ThB6 (Pm-3m): theory against experiment

### Debye temperature
| source | value | notes |
|---|---|---|
| r²SCAN | 650 K | calculated |
| lab | 530 K | diffraction, x-ray |
| lab | 398 K | CaB6 type, diffraction, average mass model, room temperature to 1000 C |
| lab | 245 K | CaB6 type, diffraction, heavy mass model, Th atoms only, room temperature to 1000 C |

### Density
| source | value | notes |
|---|---|---|
| PBE | 7.11 g/cm³ | calculated |
| r²SCAN | 7.11 g/cm³ | calculated |
| lab | 7.09 g/cm³ | cubic, theoretical density |
| lab | 6.99 g/cm³ | 298 K |

### Lattice constant a
| source | value | notes |
|---|---|---|
| r²SCAN | 4.108 Å | calculated |
| lab | 4.11 Å | cubic |
| lab | 4.11 Å | CaB6 type |

### Volume
| source | value | notes |
|---|---|---|
| r²SCAN+SOC | 9.903 Å³/atom | calculated |
| SevenNet-0 (machine-learned potential) | 9.915 Å³/atom | calculated |
| MACE-MPA-0 (machine-learned potential) | 9.874 Å³/atom | calculated |
| r²SCAN+D4 | 9.822 Å³/atom | calculated |
| r²SCAN | 9.91 Å³/atom | calculated |
| PBE | 9.91 Å³/atom | calculated |
| PBEsol | 9.74 Å³/atom | calculated |
| lab | 9.94 Å³/atom | diffraction |
| lab | 9.80 Å³/atom | diffraction |

### Band gap
| source | value | notes |
|---|---|---|
| r²SCAN+SOC | 0.00 eV | calculated |
| PBE | 0.00 eV | calculated |
| r²SCAN | 0.00 eV | calculated |
| optB86b-vdW | 0.00 eV | calculated |
| r²SCAN+D4 | 0.00 eV | calculated |
| WC | 0.00 eV | calculated |
| PBEsol | 0.00 eV | calculated |
| lab | 0 eV | CaB6 type, a metal, no gap |

### Formation energy
| source | value | notes |
|---|---|---|
| PBE | -0.486 eV/atom | calculated |
| r²SCAN | -0.528 eV/atom | calculated |
| lab | -228 kJ/mol, or -0.3376 eV/atom | formation enthalpy, cubic, 298 K |
| lab | -66 kcal/mol, or -0.409 eV/atom | formation enthalpy, cubic, D2_1 type, 298 K |